First-principles data

[PBE0@PBE] orthorhombic LiMgN (Pnma), -4.5% (100) biaxial strain, out-of-plane dimension fixed: theoretical smallest valence-to-conduction band gap at the same k-point = 4.087 eV; vs experiment: unstrained LiMgN (alloy, Fm-3m): band gap = 3.2 eV (photoacoustic spectroscopy)